Computed values

* SrNi9As2P3 in P63/mmc: PBE atomic volume 13.8 Å^3/atom
* hexagonal vanadium(III) nitride in P-6m2, hexagonal, with the lattice vectors of TaN: PET-OMAD-S (machine-learned potential) lowest zone-centre optic mode frequency (negative when imaginary) 261.8 1/cm
* Sb2S3, sheet: TPSS valence band maximum below the vacuum level 5.92 eV
* hexagonal ScTaNO in P-6m2, hexagonal: MACE-MPA-0 (machine-learned potential) lowest zone-centre optic mode frequency (negative when imaginary) 79.67 1/cm
* monoclinic NaVO2 in C2/m, monoclinic, biaxially strained by +2.4% in the (100) plane: r2SCAN+rVV10 density of states N(E) averaged over approximately EF ± 0.4 eV 0.450 states/eV per atom, largest local spin magnetic moment μ_spin 1.748 μ_B, energy difference ΔE with respect to the unstrained lattice 10.02 meV atom⁻¹, mean in-plane normal stress in the tension-positive convention 6.195 GPa; vs experimental value: unstrained NaVO2 (C2/m): ordered moment 0.98 μB (powder, for V)
* rhombohedral Mn2ZrTiO6 in R3, rhombohedral, biaxially strained by +3.6% in the (0001) plane: PBEsol (remark: not the ground state) calculated bandgap energy 0.48 eV
* hexagonal MoPtSe4 in P-6m2, hexagonal: LDA (VWN) density of states N(E) averaged over approximately EF ± 0.2 eV 0.570 states/eV per atom
* CuAu-ordered AlInAs2 in P-4m2, +1.6% uniaxial strain along [110], other dimensions held: PBEsol lowest zone-centre optic mode frequency (negative when imaginary) 70.30 1/cm
* TiFeH2 in Cmmm: CHGNet 0.3.0 (machine-learned potential) atomic volume 7.4 Å^3/atom; vs experimental value: TiFeH2 (P2/m): volume 7.78 Å³/atom (diffraction)
* trigonal Tm6CoSi2S14 in P3, trigonal: PBE ΔHf -1.82 eV/atom
* trigonal ordered ZnS0.5Se0.5 in P3m1, trigonal: HSE06 calculated bandgap energy 2.54 eV
* ScPb2TaO6 in Amm2, -1% uniaxial strain along [001]: MACE-MPA-0 (machine-learned potential) (remark: without LO-TO splitting) highest Γ-point phonon frequency 707 1/cm; vs experimental value: unstrained ScPb2TaO6 (Fm-3m): highest zone-centre phonon 830 cm⁻¹ (Raman scattering)
* Ba2ZrTiO6 in Fm-3m, at 10 GPa: PET-OMAD-S (machine-learned potential) atomic volume 12.8 Å^3/atom
* orthorhombic ordered Zr0.125Ti0.875Si in Amm2, orthorhombic, biaxially strained by -2.4% in the (100) plane: r2SCAN+rVV10 calculated bandgap energy 0.00 eV
* tetragonal La3Ta2N3O4 in I-4m2, tetragonal: r2SCAN atomic volume 14.1 Å^3/atom
* rhombohedral LiNbS3 in R3c, rhombohedral: r2SCAN+D3(BJ)-ATM (remark: doubtful) average ε∞ 12.47, long-wavelength refractive index n∞ averaged over polarisation directions 3.532
* Au2CuCl3 in P-3m1: PET-OMat-S (machine-learned potential) ΔHf -0.09 eV/atom
* tetragonal Ag6InSn in P4/mmm, tetragonal, biaxially strained by -3% in the (001) plane: r2SCAN atomic volume 18.3 Å^3/atom
* tetragonal CaFCl in P4/nmm, tetragonal, ε_biax = +1.5% in the (001) plane, all other strains zero: LDA calculated lowest direct bandgap 5.389 eV
* Na2CoNiO4 in Pc: PBE+U largest local spin magnetic moment μ_spin 3.190 μ_B
* Li2MgSb in P4/mmm, on the lattice of Li2MgBi: PET-OMAD-S (machine-learned potential) bulk modulus B0 29 GPa
* A-type yttrium sesquioxide, biaxially strained by +0.5% in the (0001) plane: revPBE orientationally averaged effective hole mass (harmonic average) 0.928 m₀, energy difference ΔE with respect to the unstrained lattice 0.435 meV atom⁻¹, mean in-plane normal stress in the tension-positive convention 1.308 GPa
* tetragonal Co8SiN in P-42m, tetragonal: PBE+D2 net magnetization 0.84 μB/atom
* orthorhombic TiVSi4 in F222, orthorhombic: r2SCAN density of states N(E) averaged over approximately EF ± 0.2 eV 0.303 states/eV per atom
* cubic perovskite KMgF3 in Pm-3m, -1% biaxial strain in the (110) plane: RPBE lowest zone-centre optic mode frequency (negative when imaginary) 130.3 1/cm
* gallium mononitride: PBE ε(0) 10.8; vs experimental value: static permittivity 8.9 (300 K)
* ZrSi4C5 in R3m: PBE atomic volume 11.6 Å^3/atom
* orthorhombic CoAu2Ag in Pmm2, orthorhombic, biaxially strained by +1% in the (001) plane: PBE net magnetization 0.44 μB/atom
* SiF4 in I4/mmm, at 2 GPa: r2SCAN+D3(BJ) (remark: doubtful) unit cell dimension c 7.715 angstrom
* monoclinic PbGa2O4 in Cc, monoclinic, biaxially strained by +1.5% in the (001) plane: PBE0@PBE calculated bandgap energy 5.42 eV
* cubic CrIr3 in Pm-3m, cubic: PBE (remark: without LO-TO splitting) highest Γ-point phonon frequency 174 1/cm
* CsLaBi2O7 in P4/mmm: SevenNet-l3i5 (machine-learned potential) ΔHf -1.54 eV/atom